{"formula": "AgGaNi4", "sg": "Cmmm", "xc": "MACE-MPA-0 (machine-learned potential)", "Voigt–Reuss–Hill shear modulus [GPa]": 61.73, "Young's modulus E in the Hill approximation [GPa]": 164.0, "isotropic Poisson ratio (VRH)": 0.328, "polycrystalline P-wave velocity [km s⁻¹]": 5.136, "S-wave velocity of the polycrystalline material [km s⁻¹]": 2.598, "θD from elastic constants [K]": 373.9}
{"formula": "chalcopyrite CuInTe2", "case": "(001)-plane biaxial strain: -2%", "xc": "DFT (PBEsol)", "energy relative to the unstrained structure [meV/atom]": 4.746, "mean biaxial stress (tension positive) [GPa]": -1.268}
{"formula": "Hg2MgSe3", "sg": "P-3m1", "xc": "LAK", "mean density of states in a window of roughly ±0.2 eV centred on EF [states/eV per atom]": 0.364}
{"formula": "CoCr2Se4", "sg": "C2/m", "case": "(001)-plane biaxial strain: +1.5%", "xc": "MACE-MPA-0 (machine-learned potential)", "energy relative to the unstrained structure [meV/atom]": 2.888, "mean biaxial stress (tension positive) [GPa]": 1.613}
{"formula": "CsCuSe", "sg": "P63/mmc", "xc": "BEEF-vdW", "volume [Å³ per atom]": 30.3}
{"formula": "ordered Hf0.25Zr0.75O2", "sg": "I-42m", "case": "+1.5% biaxial (100) strain at constant perpendicular cell length", "xc": "DFT (PBEsol)", "photon energy at which the absorption coefficient reaches 10 μm⁻¹ [eV]": 4.458, "R(589 nm) [%]": 17.53, "index of refraction n for 589 nm light": 2.440, "k (589 nm)": 0.000, "index of refraction n for 193 nm light": 2.777, "k (193 nm)": 1.120}
{"formula": "AgCo2Ti2", "sg": "P4/mbm", "case": "in the Hf2Co2Ag lattice", "xc": "r2SCAN+rVV10", "mean density of states in a window of roughly ±0.2 eV centred on EF [states/eV per atom]": 0.818}
{"formula": "BiO3Sc", "sg": "Cc", "case": "at 10 GPa", "xc": "vdW-DF", "theoretical minimum direct band gap [eV]": 2.692}
{"formula": "δ′-NTi2", "case": "+1.2% axial strain in the [001] direction", "xc": "GFN1-xTB (tight binding)", "volume [Å³ per atom]": 12.3, "experiment": "unstrained NTi2 (I41/amd): volume 12.58 Å³/atom (diffraction)"}
{"formula": "K6OSe2", "sg": "P-3m1", "case": "+1.5% [1-100]/[0001] shear strain", "xc": "DFT (PBEsol)", "photon energy at which the absorption coefficient reaches 10 μm⁻¹ [eV]": 2.953, "R(589 nm) [%]": 14.71, "index of refraction n for 589 nm light": 2.237, "k (589 nm)": 0.115, "index of refraction n for 193 nm light": 1.153, "k (193 nm)": 1.284}
{"formula": "GaIn2PtZr4", "sg": "I4mm", "xc": "HSE06 hybrid DFT", "remark": "doubtful: it includes the strain energy of another functional's geometry", "E_form [eV atom⁻¹]": -0.60}
{"formula": "Ag2MgMnO4", "sg": "P2/m", "case": "(001)-plane biaxial strain: -1.5%", "xc": "PBEsol+DMFT", "maximum PM-phase persistent d-shell moment [Bohr magnetons]": 2.973, "largest equal-time local magnetic moment of any d shell [Bohr magnetons]": 3.165}
{"formula": "AgINi2O6", "sg": "R3", "case": "+2% biaxial (0001) strain at constant perpendicular cell length", "xc": "HISS", "remark": "not the ground state", "theoretical VBM–CBM gap [eV]": 3.24}
{"formula": "MnPd2Sn", "sg": "Fm-3m", "xc": "DFT (PBEsol)", "volume [Å³ per atom]": 15.8, "experiment": "volume 16.25 Å³/atom (diffraction)"}
{"formula": "alpha-GeTe", "case": "+1.5% [1-100]/[11-20] shear strain", "xc": "r2SCAN meta-GGA", "theoretical minimum direct band gap [eV]": 0.835}
{"formula": "CoCuLaP2", "sg": "I-4m2", "xc": "PET-OMat-S (machine-learned potential)", "remark": "without LO-TO splitting", "highest phonon wavenumber at q = 0 (without LO–TO splitting) [cm⁻¹]": 320}